Computed values

SCAN run on CoAgAl2 (P4/mmm), Ni substituting for Co, under -3% of biaxial strain in the (001) plane (on the ordered crystal's own axes), 25% Ni finished: density of states within about 0.4 eV of the Fermi level = 0.275 states/eV per atom, spin polarisation near the Fermi level = 7.20 %, largest spin moment on one atom = 0.747 μB
GGA-PBE run on MoReSe₄, 2D sheet finished: density of states within about 0.4 eV of the Fermi level = 0.394 states/eV per atom
GGA-PBEsol run on fcc Ir finished: density of states within about 0.4 eV of the Fermi level = 0.938 states/eV per atom, Drude plasma energy (mean over directions) = 10.76 eV, resistivity times mean free path, ρλ (mean over directions) = 3.654 10⁻¹⁶ Ω m² [expt.: Ir (Fm-3m): product of resistivity and mean free path = 3.8 10⁻¹⁶ Ω m² (film, 295 K, by Fuchs' model, Fuchs-Sondheimer fit of resistivity against thickness)]
LDA run on tetragonal YC₂ (I4/mmm, tetragonal), scandium incorporated on the yttrium sublattice, 1 in 8 finished: density of states within about 0.4 eV of the Fermi level = 0.271 states/eV per atom
PBE+D3(BJ) run on TiPtSe4 (P-3m1) finished: density of states within about 0.4 eV of the Fermi level = 0.308 states/eV per atom, shear modulus (Hill average) = 32.79 GPa, Young's modulus (Hill average) = 81.53 GPa, elastic constant C11 = 135.8 GPa, elastic constant C12 = 41.38 GPa, elastic constant C13 = 26.83 GPa
GGA-PBEsol run on ThCr2Si2-type BaRh₂As₂ finished: density of states within about 0.4 eV of the Fermi level = 0.619 states/eV per atom
GGA-PBEsol run on AlB2-type ZrB₂ finished: density of states within about 0.4 eV of the Fermi level = 0.093 states/eV per atom, Drude plasma energy (mean over directions) = 4.466 eV, Drude plasma energy (in the basal plane) = 4.541 eV, Drude plasma energy (along c) = 4.315 eV, resistivity times mean free path, ρλ (mean over directions) = 22.68 10⁻¹⁶ Ω m², resistivity times mean free path, ρλ (in the basal plane) = 21.94 10⁻¹⁶ Ω m²
GGA-PBEsol run on PdGa₅ (I4/mcm, tetragonal), neutral gallium vacancy (9-fold site), 24-atom cell (remark: doubtful) finished: density of states within about 0.4 eV of the Fermi level = 0.310 states/eV per atom
r²SCAN run on TiNbAlC (P6̄m2, hexagonal) finished: density of states within about 0.4 eV of the Fermi level = 0.321 states/eV per atom
GFN1-xTB (tight binding) run on LiTi₂S₄ (Fd3̄m, cubic), neutral sulfur-on-lithium antisite defect, 28-atom cell (remark: doubtful) finished: density of states within about 0.4 eV of the Fermi level = 0.993 states/eV per atom
GGA-PBEsol run on CSi₃ (P4̄m2, tetragonal) finished: density of states within about 0.4 eV of the Fermi level = 0.149 states/eV per atom
GGA-PBEsol run on TaNbAsP (Imm2), neutral As-on-Ta antisite, 36-atom cell finished: density of states within about 0.4 eV of the Fermi level = 0.311 states/eV per atom
GGA-PBEsol run on HfZrC₂ (R3̄m, rhombohedral), neutral oxygen interstitial, 28-atom cell finished: density of states within about 0.4 eV of the Fermi level = 0.169 states/eV per atom
rVV10 run on NbMoTe₄ (P6̄m2, hexagonal) finished: density of states within about 0.4 eV of the Fermi level = 0.474 states/eV per atom
GGA-PBE run on Fe₂Co₂₁B₆ (Fm3̄m, cubic) finished: density of states within about 0.4 eV of the Fermi level = 1.055 states/eV per atom, spin polarisation near the Fermi level = -52.84 %, largest spin moment on one atom = 2.859 μB
GGA-PBE run on ZrGa2 (Cmmm), Zn substituting for Ga (site 2 of 3), 12.5% Zn finished: density of states within about 0.4 eV of the Fermi level = 0.413 states/eV per atom